DFT results

[HSE06] orthorhombic K3SbS4: theoretical least direct gap = 3.40 eV
[HSE06] rhombohedral Cs1 O1 Rb1 (R-3m): theoretical least direct gap = 2.09 eV
[r2SCAN+rVV10] TlTaS3 (Pnma): theoretical least direct gap = 0.57 eV [experiment: optical gap = 0.78 eV (at an unstated temperature)]
[r2SCAN+rVV10] orthorhombic Cs1 Lu1 Mg1 Se3 (Cmcm): theoretical least direct gap = 2.91 eV